Computed values

compound	space group	theory	ΔHf [eV/atom]	measured
hexagonal WO3	P6/mmm	GGA-PBE	-2.1	WO3 (P21/c): formation enthalpy -842.9 kJ/mol